DFT results

Compound; Space group; System; Theory; Remark; Mean atomic volume [Å³/atom]; experiment
IrRhPt10; C2/m; -; PET-MAD-S 1.6 (machine-learned potential); -; 15.1; -
AlGa3InP5; R3m; -; optPBE-vdW; -; 22.2; -
Ta2Li; P21/m; -; r²SCAN; -; 17.9; -
RhScH6; R-3m; -; revTPSS; -; 7.2; -
AlGaMgO4; Imma; -; MACE-MPA-0 (machine-learned potential); -; 10.2; -
Si3C; P3m1; -; GFN1-xTB (tight binding); -; 16.3; -
kesterite ZnCu2GeS4; -; -; r²SCAN; -; 18.5; -
NiBaSO; Cmcm; -; CHGNet 0.3.0 (machine-learned potential); -; 19.4; -
Cd2ZnSSe2; P3m1; -; r²SCAN; -; 20.7; -
Ga3In2As4Sb; R3m; +2% biaxial strain in the (0001) plane; GGA-PBEsol; -; 26.8; -
Ga3AlSb4; Amm2; +1.2% uniaxial strain along [001]; HSE; -; 29.2; -
ScSeF; C2/m; -; HSE06+D3; -; 17.9; -
MgSe; R3m; -; PBEsol+D3; -; 25.9; -
Mg3BN3; P4/mmm; -2.4% uniaxial strain along [001]; PET-OMat-S (machine-learned potential); -; 10.8; unstrained Mg3BN3 (P63/mmc): volume 12.46 Å³/atom (diffraction)
Rh4VMg3; P4/mmm; -; r²SCAN+rVV10; -; 14.1; -
AgSr2As; R-3m; -; r²SCAN; -; 34.2; -
Hg2Y; P6/mmm; -; MS2; -; 23.5; volume 23.23 Å³/atom (diffraction)
AlY2N3; Immm; +1.6% biaxial strain in the (010) plane; GGA-PBEsol; -; 12.8; -
Hg4CdSe3Te2; Imm2; +1.6% biaxial strain in the (001) plane; optB88-vdW; -; 31.8; -
AlInN2; P-4m2; at 1.5 GPa; GGA-PBEsol; -; 12.6; -
Al4GaSb5; I-4m2; -; PET-OMAD-S+D3(BJ) (machine-learned potential); -; 28.1; -
Sn4PtIr; P4/mmm; +0.8% biaxial strain in the (001) plane; DFT-LDA; -; 21.7; -
Pb5S4Te; R-3m; -2% biaxial strain in the (11-20) plane; GGA-PBEsol; -; 26.4; -
sphalerite (ZnS); -; -; DFT-LDA; -; 18.5; volume 19.84 Å³/atom (diffraction)
Ga2BP3; Imm2; -; MACE-MPA-0+D3(BJ) (machine-learned potential); -; 16.9; -
Al2Lu3Y3O2; Fmmm; -; WC; -; 19.8; -
GaAu2BaGe; I-4m2; -1.5% biaxial strain in the (110) plane; mBEEF; -; 22.5; -
FeMnCo2Sc2Ge4; C222; -; GGA-PBEsol; not the ground state; 14.6; -
AlIn3N3Sb; P3m1; -; rMS-RPBEl; -; 18.7; -
GaCd2CuSe4; I-42m; -; HISS+SOC; -; 25.1; -
Zn2Cu3Ta; P4/mmm; -; GGA-PBEsol; -; 13.0; -
InAuCo; Imma; -; BLYP; -; 19.8; -